First-principles data

YGa intermetallic (Cmcm, orthorhombic) / revPBE+D3 / lattice parameter a 4.274 Å / unit cell dimension b 10.771 Å / c-axis lattice parameter 4.016 Å; vs experiment: a = 4.302, b = 10.86, c = 4.073 Å (on the paper's own axes)
cubic yttrium oxide (Ia3̄, cubic), on the r2SCAN structure / DD-r2SCANH with spin-orbit coupling / theoretical lowest direct bandgap 6.84 eV; vs experiment: band gap 5.6 eV (approximate)
alpha-samarium / revPBE+D3 (remark: 4f moments left out) / net spin moment 0.00 μ_B/atom
Zr₅Sn₃ intermetallic (P6₃/mcm, hexagonal) / r2SCAN+rVV10 / mean atomic volume 22.6 Å^3/atom
α-silver gallium oxide / DFT-PBEsol / lattice parameter a 2.985 Å / c-axis lattice parameter 18.521 Å; vs experiment: a = 2.989, c = 18.534 Å (3-layer polytype, powder)
3C-gallium phosphide / DFT-PBEsol / lattice parameter a 5.439 Å; vs experiment: a = 5.451 Å (powder X-ray diffraction)
rock-salt rubidium iodide / r2SCAN0 / lattice parameter a 7.385 Å; vs experiment: a = 7.329 Å (diffraction)
cubic lanthanum oxide (Ia3̄, cubic) / HSE06+D3 / theoretical VBM–CBM gap 4.96 eV; vs experiment: La2O3 (C-form, Ia-3): optical gap 5.6 eV (film, onset of strong absorption, UV absorption edge)
zinc aluminate spinel (Fd3̄m, cubic) / rVV10 / mean atomic volume 9.8 Å^3/atom; vs experiment: volume 9.44 Å³/atom (diffraction)
BaMnF₄ (barium manganese fluoride) (Cmc2₁, orthorhombic) / r2SCANh (remark: in its own antiferromagnetic order) / net spin moment 0.00 μ_B/atom
EuCd2P2 (P-3m1) / DFT (LDA) / lattice parameter a 4.235 Å / c-axis lattice parameter 6.830 Å; vs experiment: a = 4.324, c = 7.179 Å (powder X-ray diffraction)
monoclinic samarium niobate / HSE06+D3 (remark: of the electrons alone, at long wavelengths) / refractive index n 2.07 / n_max − n_min 0.102